| Crystal | Symmetry | Theory | ε$_s$ | experiment |
|---|---|---|---|---|
| TbLi$_3$Te$_3$ | No. 148 | r²SCAN | 11.6 | - |
| tetragonal silver gallium disulfide | - | HSEsol | 8.4 | static permittivity = 8.41 (average over crystal directions) |